First-principles data

## monoclinic V2MgO6 (C2/m, No. 12), at 8 GPa
PBEsol results
remark: without LO-TO splitting
maximum zone-center phonon frequency (no LO-TO splitting): 934 cm-1
experimental value: V2MgO6 (C2/m) at ambient pressure: highest zone-centre phonon 925 cm⁻¹ (powder, Raman)